DFT results

Calculations on LiAl2RuO6 in R3 with r2SCAN meta-GGA yield a calculated min. direct gap of 1.41 eV.

With rev-vdW-DF2, we obtain for NaBiO₂ in Pm, No. 6 a formation enthalpy of -1.42 eV/atom.

Calculations on NbAl₄C₄ in R3m, No. 160 (no spin) with r2SCAN meta-GGA yield a volume of 11.3 Å³/atom.

With DFT (PBE), we obtain for K₂CrCl₄ in Cmce, No. 64 a magnetic moment per atom of 0.57 μB per atom.

Calculations on ZrRh₇ in Fm3̄m, No. 225 with r2SCAN meta-GGA yield a mass density of 11.69 g/cm3, an energy above the convex hull of competing phases of 4 meV per atom, a cohesive energy (E_coh) of 5.84 eV/atom and a D(E_F) of 0.86 per eV per atom.

With r2SCAN meta-GGA, we obtain for Ba(BF₄)₂ in P422, No. 89 a mass density of 3.12 g/cm3, an energy above the convex hull of competing phases of 75 meV per atom and a cohesive energy (E_coh) of 5.38 eV/atom.

Calculations on Na₂CoO₃ in Cmc2₁, No. 36 with r2SCAN+U+rVV10 yield a volume of 13.8 Å³/atom.

With r2SCAN meta-GGA, we obtain for WReB₄ in Pmma, No. 51 a mass density of 12.32 g/cm3, a cohesive energy (E_coh) of 7.12 eV/atom and a D(E_F) of 0.25 per eV per atom.

With HSE06 hybrid DFT, we obtain for high-temperature clinoenstatite (MgSiO3) in C2/c a volume of 10.8 Å³/atom. In experiments on MgSiO3 (Pbca), the volume is 10.42 Å³/atom (diffraction).

Calculations on Na₂O₂ in P6̄2m, No. 189 with r2SCAN meta-GGA yield a volume of 12.1 Å³/atom. Experimentally, it has a volume of 12.40 Å³/atom (diffraction).

Calculations on LaGdCuO₄ in Cmcm, No. 63 with r2SCAN meta-GGA yield a magnetic moment per atom of 0.00 μB per atom.

With r2SCAN meta-GGA, we obtain for Mo₅Ge₃ in I4/mcm, No. 140 a modulus of rigidity (G) of 106 GPa and an E-modulus of 277 GPa.

Calculations on LiB2 in P6/mmm with r2SCAN meta-GGA yield a K_0 of 105 GPa.

Calculations on spinel Y₂CdSe₄ with r2SCAN meta-GGA yield a modulus of rigidity (G) of 20 GPa and an E-modulus of 53 GPa.

With RPBE against the same mixture, we obtain for Co2TaAl in Fm-3m (compare: mixture) an energy above the competing-phase mixture (RPBE) of -79 meV per atom.

Calculations on TiOCl in Pmmn, No. 59 (u: 6.0, double counting: following, kelvin: 600) with PBEsol+DMFT at 600 K with U = 6 eV yield a magnetic-ion contribution to the states at the poorer edge of the DMFT gap (0 if there is no gap or a wide band sets it) of 91 %.